At the HSE06 level, BaCaZn$_2$Bi$_2$H$_2$ (Pm) (1/1 SL) shows an enthalpy of formation of -0.6 eV atom⁻¹.
According to PBEsol, Al3SbTe2 (I4/mmm) has an enthalpy of formation of -0.2 eV atom⁻¹.
At the HSE06 level, ordered Ba$_{0.5}$Sr$_{0.5}$O$_2$ (P$\bar{1}$) (2/2 SL) (remark: doubtful: two programs disagree under PBEsol) shows a calculated band gap of 4.2 eV.
According to r2SCAN, Sr$_6$Sn$_2$O (P$\bar{3}$m1) has an enthalpy of formation of -1.1 eV atom⁻¹.
At the HSE06 level, Ni$_4$BC (P$\bar{6}$m2) (1/1 SL) (remark: doubtful: it includes the strain energy of another functional's geometry) shows an enthalpy of formation of 0.2 eV atom⁻¹.
According to PBEsol, CaCdP (C2/m) has an electron effective mass m* of 0.33 m_e.
At the PBEsol level, Co$_2$NiAl (Fm$\bar{3}$m) shows an enthalpy of formation of -0.2 eV atom⁻¹.
At the SevenNet-0 (machine-learned potential) level, rock-salt GaTe (Fm-3m) shows an average volume per atom of 28 Å^3/atom. In experiments on GaTe (C2/m), the volume is 29.94 Å³/atom (diffraction).
At the PBEsol level, Co$_3$Ni$_3$Pt$_2$ (Pmmn) (2/2 SL) shows an average volume per atom of 12 Å^3/atom.
At the vdW-DF3-opt1 level, LaRuIrAsSi (P4mm) (1/1 SL) shows an average DOS within approximately ±0.4 eV of the Fermi level of 0.495 states/eV per atom.
At the LDA level, SrCaIr$_2$O$_6$ (C2/m) (2/2 SL) shows a total magnetic moment per atom of 0.0 μ_B/atom.
According to RPA@r2SCAN, TiCo$_2$AsP (P3m1) (1/1 SL) has an enthalpy of formation of -0.5 eV atom⁻¹.
According to r2SCAN, TaRu2In (Fm-3m) has an a of 6.329 Å, a ρ$_{calc}$ of 13.04 g/cm3, an average nearest-neighbor distance of 2.741 Å and a mean bond length at the Ta site for 8-fold coordination of 2.741 Å.
At the PET-OMat-S (machine-learned potential) level, SrNi2Ge (R-3m) shows an enthalpy of formation of -0.4 eV atom⁻¹.
According to PBEsol, KTaO3 (Pm-3m) (remark: doubtful: two programs disagree under PBEsol) has a lowest photon energy hν with α ≥ 10 μm⁻¹ of 2.890 eV, a 193 nm refractive index of 0.844 and a 193 nm extinction coefficient of 1.503. Experiment gives it a refractive index of 2.2256 (single crystal, at 633 nm, refractive index at 1539 nm).
According to SCAN, Li2PbPH (Cmcm) has a calculated band gap of 0.0 eV.
According to TASK, BaSrMg$_2$O$_8$ (C2) (2/2 SL) has an electron effective mass m* of 1.48 m_e.
According to PET-OMat-S (machine-learned potential), NbIrSi (Pnma) has an average volume per atom of 15 Å^3/atom. When it is measured, the volume is 14.76 Å³/atom (diffraction).
According to HSE06, ordered Hf$_{0.5}$Zr$_{0.5}$O$_2$ (Pm) (1/1 SL) has a ρ$_{calc}$ of 8.234 g/cm3, an average nearest-neighbor distance of 2.071 Å, an a of 3.762 Å, a b lattice parameter of 3.453 Å, a lattice parameter c of 5.182 Å and an angle between the a and c axes of the conventional cell of 90.22 deg.
According to LDA, RuWO$_4$ (Cmmm) (1/1 SL) has a calculated band gap of 0.0 eV.
According to MACE-MPA-0 (machine-learned potential), Ti$_2$Ru$_3$BiSb (R3m) (1/1 SL) has a C44 of 68.82 GPa, a highest phonon frequency at q = 0 for the cell used in the calculation of 252.2 cm^-1, a Hill-averaged Poisson ratio of 0.330, a polycrystalline longitudinal sound velocity of 5.439 km s⁻¹, a v$_t$ (polycrystal) of 2.739 km s⁻¹ and a Debye temperature from elastic wave velocities of 353.8 K.
According to r2SCAN, Hg$_3$ZnS$_2$Te$_2$ (P3m1) has an average volume per atom of 29 Å^3/atom.
According to HSE06, ordered Pd$_3$Al$_{0.5}$In$_{0.5}$ (Fm$\bar{3}$m) (1/1 SL) has a calculated band gap of 0.0 eV.
According to r2SCAN, YNi$_2$Sb (P6$_3$/mmc) has an average DOS within approximately ±0.4 eV of the Fermi level of 0.616 states/eV per atom.